Simulation summary

## zinc-blende AlP (F-43m), +2.25% [110]/[001] shear strain
DFT-LDA results
remark: without LO-TO splitting
ω_max(Γ): 443 cm⁻¹
lab value: unstrained AlP (zincblende, F-43m): zone-centre TO phonon = 54.5 meV

## CaSrSn2O6 (P4/mmm), at 12 GPa
DFT (PBEsol) results
remark: without LO-TO splitting
ω_max(Γ): 899 cm⁻¹

## PbZnS2 (R-3m)
PET-MAD-S 1.6 (machine-learned potential) results
remark: without LO-TO splitting
ω_max(Γ): 278 cm⁻¹

## SiGe (P-3m1), +2.4% biaxial strain in the (0001) plane, other dimensions held
Tersoff (force field) results
remark: without LO-TO splitting
ω_max(Γ): 494 cm⁻¹
lab value: Si0.5Ge0.5 (diamond-type random alloy, Fd-3m): highest zone-centre phonon = 490 cm⁻¹ (film, 300 K, Raman scattering)

## 2H-GaP, +1% (10-10) biaxial strain
CHGNet 0.3.0 (machine-learned potential) results
remark: without LO-TO splitting
ω_max(Γ): 231 cm⁻¹
lab value: unstrained GaP (zinc blende, F-43m): highest zone-centre phonon = 367.3 cm⁻¹ (300 K, Raman scattering)

## rhombohedral Be2Mg2TeSe3 (R3m)
DFT (PBEsol) results
remark: without LO-TO splitting
ω_max(Γ): 530 cm⁻¹

## cubic PtRb2I6, +1.5% (001) biaxial strain
PET-MAD-S 1.6+D3(BJ) (machine-learned potential) results
remark: without LO-TO splitting
ω_max(Γ): 186 cm⁻¹

## orthorhombic Co3RhRu4 (Pmm2)
SevenNet-l3i5 (machine-learned potential) results
remark: without LO-TO splitting
ω_max(Γ): 297 cm⁻¹

## monoclinic Bi7Br3 (C2/m)
PBE+D3(BJ) results
remark: without LO-TO splitting
ω_max(Γ): 124 cm⁻¹

## cubic Au2RbK (Fm-3m), -2.4% (001) biaxial strain
DFT-LDA results
remark: without LO-TO splitting
ω_max(Γ): 124 cm⁻¹

## trigonal ZnCd2SeTe2 (P3m1)
Stillinger-Weber (force field) results
remark: without LO-TO splitting
ω_max(Γ): 269 cm⁻¹

## rhombohedral ZnPbSTe (R3m)
MACE-MPA-0 (machine-learned potential) results
remark: without LO-TO splitting
ω_max(Γ): 210 cm⁻¹